{"formula": "NiSi", "sg": "P63/mmc, #194", "xc": "GGA-PBE", "remark": "doubtful: it includes the strain energy of another functional's geometry", "formation energy [eV per atom]": 0.00, "observed": "NiSi (Pnma): formation enthalpy = -0.444 eV/atom (298 K, listed as formation energy)"}
{"formula": "InAlPBi", "sg": "R3m", "xc": "PET-MAD-S 1.6 (machine-learned potential)", "lowest optical phonon at the zone centre (negative if imaginary) [cm⁻¹]": 54.24}
{"formula": "In4NPAs2", "sg": "P-42m", "case": "at 2 GPa", "xc": "r2SCAN meta-GGA", "remark": "doubtful", "density of states within about 0.2 eV of the Fermi level [states/eV per atom]": 0.035}
{"formula": "Ti2ZrMoC4", "sg": "C2/m, #12", "xc": "MACE-MPA-0 (machine-learned potential)", "shear modulus (Hill average) [GPa]": 179.4, "Young's modulus (Hill average) [GPa]": 442.9, "Poisson's ratio (Hill average)": 0.234, "longitudinal speed of sound in a polycrystal [km/s]": 9.082, "transverse speed of sound in a polycrystal [km/s]": 5.350, "elastic Debye temperature [K]": 794.7}
{"formula": "WReS2Se2", "sg": "P3m1", "xc": "PBE+D3(BJ)", "volume [Å³ per atom]": 18.1}
{"formula": "ordered ZnSe0.5Te0.25S0.25", "sg": "Amm2, #38", "xc": "r2SCAN meta-GGA", "density [g/cm³]": 5.150, "mean distance to the nearest neighbour [Å]": 2.419}
{"formula": "AgCu3OS", "sg": "R3m, #160", "xc": "r2SCAN meta-GGA", "electron effective mass [electron masses]": 0.67}
{"formula": "MgFe2O4", "sg": "I41/amd, #141", "case": "biaxially strained by +0.8% in the (100) plane", "xc": "SevenNet-0 (machine-learned potential)", "volume [Å³ per atom]": 11.3, "observed": "unstrained MgFe2O4 (P4122): volume = 9.98 Å³/atom (diffraction)"}
{"formula": "ordered W0.25Mo0.75S0.5Te1.5", "sg": "Imm2, #44", "xc": "GGA-PBE", "electron effective mass [electron masses]": 0.49}
{"formula": "ZrOSe", "sg": "P4/nmm, #129", "xc": "SevenNet-0 (machine-learned potential)", "volume [Å³ per atom]": 15.4}
{"formula": "fluorite-type MgF2", "sg": "Fm-3m", "xc": "GW (G₀W₀@PBE)", "calculated band gap [eV]": 10.29, "observed": "MgF2 (P42/mnm): band gap = 12.2 eV"}
{"formula": "dyscrasite (Ag3Sb)", "sg": "Pmm2, #25", "xc": "GGA-PBEsol", "density of states within about 0.2 eV of the Fermi level [states/eV per atom]": 0.287, "mean Fermi velocity [10⁵ m/s]": 9.467}
{"formula": "CSi7", "sg": "I-42m", "xc": "HSE06@PBE", "calculated smallest direct gap [eV]": 0.953}
{"formula": "MgSiN2", "sg": "P-6m2, #187", "xc": "PBE+D3(BJ)", "volume [Å³ per atom]": 12.9}
{"formula": "NdB6", "sg": "Pm-3m, #221", "xc": "GGA-PBE", "remark": "not the ground state", "magnetic moment [μB per atom]": 0.51}
{"formula": "ε-InSe", "sg": "P-6m2", "xc": "r2SCAN+D3(BJ)-ATM", "shear modulus (Hill average) [GPa]": 14.50, "Young's modulus (Hill average) [GPa]": 36.61, "energy relative to the R3m structure [meV/atom]": 0.14, "Poisson's ratio (Hill average)": 0.262}